First-principles data

Ti2Si3C5 (R3m) by SCAN+rVV10 -> calculated smallest direct gap 1.657 eV
InBiTa2O8 (P-1), +1.6% biaxial strain in the (001) plane, other dimensions held by hybrid DFT (HSE06) -> lowest optical phonon at the zone centre (negative if imaginary) 44.55 cm⁻¹
BeCd3Te2Se2 (Cmm2) by WC -> calculated band gap 0.80 eV
La2RuPd (Amm2) by r²SCAN+D3(BJ) -> volume 23.9 Å³/atom
LaCu2GeSi (I4mm) by PET-OMat-S (machine-learned potential) -> elastic constant C44 69.02 GPa, Poisson's ratio (Hill average) 0.246, longitudinal speed of sound in a polycrystal 5.119 km/s, transverse speed of sound in a polycrystal 2.971 km/s, elastic Debye temperature 376.7 K
NiCo2Cd3 (P4/mmm), on the lattice of NiCo2Al3 by PET-OMat-S (machine-learned potential) -> lowest optical phonon at the zone centre (negative if imaginary) 148.7 cm⁻¹
CrMn2Si (Fm-3m), on the lattice of WMn2Si by DFT (r2SCAN) (remark: doubtful) -> density of states within about 0.2 eV of the Fermi level 1.105 states/eV per atom, mean Fermi velocity 2.625 10⁵ m/s, spin polarisation near the Fermi level -49.88 %, largest spin moment on one atom 2.939 μB
Cs6Au4BrCl (I4/mmm) by rMS-RPBEl -> volume 46.1 Å³/atom
HfZrSe2Te2 (P-3m1), -0.5% biaxial strain in the (0001) plane by rVV10 -> lowest optical phonon at the zone centre (negative if imaginary) 22.15 cm⁻¹
EuCuSF (P4/nmm) by PBEsol+SOC -> magnetic moment 1.74 μB/atom
beta-Sn, +2.4% biaxial strain in the (100) plane by r²SCAN+D3(BJ)-ATM -> volume 27.5 Å³/atom [experiment: unstrained Sn (I41/amd): volume 27.05 Å³/atom (diffraction)]
ordered Ba0.25Sr0.75PtNi (Pmm2) by MACE-MPA-0 (machine-learned potential) -> transverse speed of sound in a polycrystal 1.919 km/s, elastic Debye temperature 238.8 K